Calculated properties

MgCoO2 (Cm) by PBE (remark: not the ground state) → mean atomic volume 12.1 A^3/atom
ZnCdMgO$_3$ (#8) by PBE → mean atomic volume 13.7 A^3/atom
PbCdSSe (#25) by LAK → mean atomic volume 33.6 A^3/atom
zircon-type ScPO4 (I41/amd) by PBE → mean atomic volume 10.8 A^3/atom; vs experiment: volume 10.43 Å³/atom (diffraction)
TiZr$_3$S$_8$ (#38), at 4.5 GPa by optB88-vdW → mean atomic volume 19.4 A^3/atom
Hf$_2$LaKO$_6$ (#25) by LDA → mean atomic volume 13.3 A^3/atom
WMo7 (P2/m) by PBEsol → mean atomic volume 15.4 A^3/atom
In3Al4P3As4 (R3m), at 1.5 GPa by GFN1-xTB (tight binding) → mean atomic volume 23.0 A^3/atom
fluorite-type CoSi$_2$ by SevenNet-0 (machine-learned potential) → mean atomic volume 12.9 A^3/atom; vs experiment: volume 12.87 Å³/atom (diffraction)
Zn$_6$S$_4$SeTe (#156) by PET-OMat-S (machine-learned potential) → mean atomic volume 22.2 A^3/atom
Ni$_2$Co$_2$FeAl$_3$ (#107), ε_[100] = -0.8%, uniaxial by PBEsol → mean atomic volume 11.4 A^3/atom
CuCaH$_3$ (#221) by PBE → mean atomic volume 9.5 A^3/atom
Sn$_2$SbNbO$_6$ (#25) by PBEsol → mean atomic volume 14.9 A^3/atom
ZnSn5O6 (P4mm) by vdW-DF-C09 → mean atomic volume 17.0 A^3/atom
Mn3Co3Pt2 (P4mm), +2% biaxial strain in the (001) plane by r2SCAN (remark: not the ground state) → mean atomic volume 13.6 A^3/atom
GaAlNP (P3m1) by PBE → mean atomic volume 16.1 A^3/atom
L10 PdFe by SevenNet-l3i5 (machine-learned potential) → mean atomic volume 13.9 A^3/atom
HfNF (#216) by PET-MAD-S 1.6 (machine-learned potential) → mean atomic volume 11.3 A^3/atom
MoCrN$_2$ (#164), +3% (0001) biaxial strain by PET-MAD-S 1.6 (machine-learned potential) → mean atomic volume 9.4 A^3/atom
ZnMg$_2$CdO$_4$ (#38) by PBEsol → mean atomic volume 13.5 A^3/atom
B2 GaRu (Pm-3m) by revPBE → mean atomic volume 14.3 A^3/atom; vs experiment: volume 13.64 Å³/atom (diffraction)
AuInO (#67), -0.75% (001) biaxial strain by MACE-MPA-0 (machine-learned potential) → mean atomic volume 21.5 A^3/atom
GeSi$_2$O$_6$ (#21), +1.2% (100) biaxial strain by MACE-MPA-0 (machine-learned potential) → mean atomic volume 15.0 A^3/atom
orthorhombic PbBaO$_3$ by PBE → mean atomic volume 16.5 A^3/atom; vs experiment: volume 15.44 Å³/atom (diffraction)